{"formula": "tetragonal V9Cr3Ni4", "sg": "P-42m", "xc": "DFT-r2SCAN", "average volume per atom [Å³ per atom]": 12}
{"formula": "hexagonal Co6NiPt", "sg": "P-6m2", "xc": "DFT-r2SCAN", "total magnetic moment per atom [Bohr magnetons per atom]": 1.5}
{"formula": "monoclinic LaZr2TiN5", "sg": "P2_1", "xc": "DFT-r2SCAN", "total magnetic moment per atom [Bohr magnetons per atom]": 0.0}
{"formula": "orthorhombic SrCuZnF7", "sg": "Imma", "xc": "DFT-r2SCAN", "calculated direct band gap [eV]": 1.06}
{"formula": "monoclinic YAu3P2", "sg": "Cm", "xc": "r²SCAN+rVV10", "average volume per atom [Å³ per atom]": 22}
{"formula": "monoclinic YScZrO5", "sg": "P2_1/c", "xc": "DFT-r2SCAN", "formation energy [eV per atom]": -3.8}
{"formula": "2H-barium manganite", "sg": "P6_3/mmc", "xc": "a Pourbaix diagram (r²SCAN+U, with tabulated energies of ions and oxides)", "maximum fraction of atoms other than O and H dissolved or released as gas at pH 14 between 0.6 and 1.5 V [%]": 100, "volume of O-bearing solid corrosion products normalised to the parent volume where the parent is least stable in the 0.6 to 1.5 V window at pH 14": 0.00, "maximum aqueous decomposition free energy ΔG_pbx between 0.6 and 1.5 V at pH 14 [eV per atom]": 0.14}
{"formula": "Bi2GaSnTe6", "sg": "R-3m", "xc": "r²SCAN+rVV10", "total magnetic moment per atom [Bohr magnetons per atom]": 0.0}
{"formula": "orthorhombic CrRhSn2", "sg": "Amm2", "xc": "DFT-r2SCAN", "crystal density [g/cc]": 8.05, "energy relative to the most stable decomposition products [meV atom⁻¹]": 120, "cohesion energy [eV per atom]": 4.05, "Fermi-level density of states [per eV per atom]": 0.38}
{"formula": "monoclinic TiRuTeO7", "sg": "P2_1", "xc": "r²SCAN+rVV10", "crystal density [g/cc]": 5.98, "energy relative to the most stable decomposition products [meV atom⁻¹]": 13, "cohesion energy [eV per atom]": 5.18}
{"formula": "PaMn2GaGe", "sg": "I4mm", "case": "(103) surface", "xc": "DFT-r2SCAN", "surface energy γ [J/m^2]": 1.4}
{"formula": "monoclinic NaGeRuO5", "sg": "C2/c", "xc": "DFT-r2SCAN", "largest local moment [Bohr magnetons]": 1.36, "spontaneous magnetization [T]": 0.00, "energy of the lowest non-ferromagnetic order relative to the ferromagnetic state [meV per magnetic atom]": -185}
{"formula": "triclinic CsGa3Te8Cl12", "sg": "P1", "case": "no spin", "xc": "r²SCAN+rVV10", "formation energy [eV per atom]": -1.0}
{"formula": "cubic perovskite BaMoO3", "sg": "Pm-3m", "xc": "vdW-DF3-opt2", "formation energy [eV per atom]": -2.7, "experimental value": "formation enthalpy = -1227 kJ/mol (give or take 0.031, at 298 K, by bomb calorimetry and emf)"}
{"formula": "monoclinic Nb2FeCo", "sg": "C2/m", "xc": "DFT-r2SCAN", "formation energy [eV per atom]": -0.1}
{"formula": "trigonal InTa2N2", "sg": "P-3", "xc": "DFT-r2SCAN", "total magnetic moment per atom [Bohr magnetons per atom]": 0.0}
{"formula": "orthorhombic SrCu2O3", "sg": "Cmmm", "xc": "DFT-r2SCAN", "largest local moment [Bohr magnetons]": 0.51, "spontaneous magnetization [T]": 0.00, "energy of the lowest non-ferromagnetic order relative to the ferromagnetic state [meV per magnetic atom]": -105}
{"formula": "orthorhombic LiSr4CuNi2N4", "sg": "Fmmm", "xc": "DFT-r2SCAN", "total magnetic moment per atom [Bohr magnetons per atom]": 0.0}
{"formula": "orthorhombic FeSnAs", "sg": "Fmmm", "xc": "r²SCAN+rVV10", "total magnetic moment per atom [Bohr magnetons per atom]": 0.0}
{"formula": "Cs9In5Si7O26", "sg": "P1", "xc": "r²SCANh", "calculated bandgap energy [eV]": 2.0}
{"formula": "trigonal Ni6Fe10O21", "sg": "P-3", "xc": "r²SCAN+U", "modulus of rigidity (G) [GPa]": 92, "E [GPa]": 239}
{"formula": "tetragonal Ni3CdZn4", "sg": "I-42m", "xc": "r²SCAN+rVV10", "average volume per atom [Å³ per atom]": 14}
{"formula": "hexagonal FeScO3", "sg": "P6_3/mmc", "xc": "r²SCAN+U", "largest local moment [Bohr magnetons]": 3.81, "spontaneous magnetization [T]": 0.00, "energy of the lowest non-ferromagnetic order relative to the ferromagnetic state [meV per magnetic atom]": -217, "experimental value": "FeScO3 (R3c): ordered moment = 3.71 μB (for Fe, 5 K, neutron powder diffraction)"}
{"formula": "monoclinic Ca2TiTcO6(11-2)", "sg": "P2_1/c", "xc": "DFT-r2SCAN", "valence band maximum below the vacuum level [eV]": 4.9}
{"formula": "orthorhombic GeN", "sg": "Cmc2_1", "xc": "DFT-r2SCAN", "average volume per atom [Å³ per atom]": 15}
{"formula": "trigonal boron oxide", "sg": "P3_121", "case": "no spin", "xc": "r²SCAN+rVV10", "average volume per atom [Å³ per atom]": 13, "experimental value": "B2O3 (P31): volume = 9.05 Å³/atom (diffraction)"}
{"formula": "Rb7Li5Cd3Mn2Fe2Se14", "sg": "C2", "xc": "DFT-HSE06", "calculated direct band gap [eV]": 2.39}
{"formula": "tetragonal boron thiophosphate", "sg": "I-4", "xc": "TASK", "calculated offset of the lowest direct gap above the band gap from the TASK meta-GGA [eV]": 0.10}
{"formula": "rhombohedral Mg3Pd3Bi4", "sg": "R3m", "case": "no spin", "xc": "r²SCAN+rVV10", "crystal density [g/cc]": 8.63, "cohesion energy [eV per atom]": 3.27, "Fermi-level density of states [per eV per atom]": 0.305}
{"formula": "monoclinic CaNi3Se4", "sg": "C2/m", "xc": "DFT-r2SCAN", "largest local moment [Bohr magnetons]": 1.28, "spontaneous magnetization [T]": 0.00, "abs(P(E_F)) [%]": 0.00}
{"formula": "rhombohedral CuCr2S3Br", "sg": "R-3m", "xc": "DFT-HSE06", "calculated bandgap energy [eV]": 1.2}
{"formula": "tetragonal W5AuBi", "sg": "P4mm", "xc": "DFT-r2SCAN", "crystal density [g/cc]": 16.90, "energy relative to the most stable decomposition products [meV atom⁻¹]": 52, "cohesion energy [eV per atom]": 6.46, "Fermi-level density of states [per eV per atom]": 0.42}